DFT results

MnB₄ (P2₁/c) by revTPSS -> elastic tensor component C33 564 GPa, elastic tensor component C44 252 GPa, elastic tensor component C66 249 GPa
RbSb (P212121) by r2SCAN -> heat of formation -0.58 eV per atom [measured: formation enthalpy -100 kJ/mol (298.15 K, National Bureau of Standards selected value)]